Simulation summary

- lithium borohydride (No. 62): BEEF-vdW volume 9 Å³ per atom
- Li2In2GeSe6 (Cc): HSE06 hybrid DFT volume 27 Å³ per atom; vs observed: volume = 25.68 Å³/atom (296 K, diffraction)
- TiB (Pnma): optB88-vdW volume 11 Å³ per atom; vs observed: volume = 10.67 Å³/atom (diffraction)
- FeB-type hafnium monosilicide: OFR2 volume 17 Å³ per atom; vs observed: volume = 16.97 Å³/atom (diffraction)
- zinc-blende BeSe (F-43m): rVV10 volume 18 Å³ per atom
- BaTm2ZnO5 (Pnma): PBE0 volume 13 Å³ per atom; vs observed: volume = 13.57 Å³/atom (diffraction)
- ZnSO4·7H2O (No. 19): revTPSS volume 9 Å³ per atom
- thallium(I) sulfide (No. 146): r2SCAN meta-GGA volume 31 Å³ per atom; vs observed: volume = 28.91 Å³/atom (diffraction)
- B11 ZrAg (P4/nmm): rVV10 volume 21 Å³ per atom; vs observed: volume = 19.85 Å³/atom (diffraction)
- SrBi2O6 (P-31m): BLYP volume 17 Å³ per atom; vs observed: volume = 15.77 Å³/atom (diffraction)
- alpha-beryllium hydride: DFT (PBEsol) volume 7 Å³ per atom; vs observed: volume = 8.09 Å³/atom (diffraction)
- bismuth niobate (No. 52): BLYP volume 15 Å³ per atom; vs observed: volume = 13.83 Å³/atom (diffraction)
- beta-sodium disulfide: r²SCAN+D4 volume 22 Å³ per atom; vs observed: Na2S2 (R-3m): volume = 26.23 Å³/atom (diffraction)
- cubic yttrium oxide (No. 206): SCAN volume 15 Å³ per atom; vs observed: volume = 15.07 Å³/atom (298 K, diffraction)
- laurite (ruthenium disulfide): BLYP volume 16 Å³ per atom; vs observed: volume = 14.72 Å³/atom (diffraction)
- tetragonal BaO2 (I4/mmm): HSE06+D3 volume 16 Å³ per atom; vs observed: volume = 16.52 Å³/atom (diffraction)
- wolframite-type indium niobate: vdW-DF-cx volume 12 Å³ per atom; vs observed: volume = 11.96 Å³/atom (diffraction)
- Cs2W3O12Te (No. 173): BEEF-vdW volume 17 Å³ per atom; vs observed: volume = 16.03 Å³/atom (296 K, diffraction)
- Hf2SnC MAX phase (P63/mmc): LAK volume 18 Å³ per atom
- rutile osmium dioxide: PBE+D3 volume 11 Å³ per atom; vs observed: volume = 10.75 Å³/atom (diffraction)
- HgSb4S8 (No. 15): DFT (PBE) volume 26 Å³ per atom; vs observed: volume = 24.23 Å³/atom (diffraction)
- NaCl-type lanthanum monotelluride: BEEF-vdW volume 35 Å³ per atom; vs observed: volume = 32.91 Å³/atom (diffraction)
- δ-SnAu: DFT (PBE) volume 24 Å³ per atom; vs observed: volume = 22.35 Å³/atom (diffraction)
- PdCs2Se8 (No. 142): vdW-DF-cx volume 32 Å³ per atom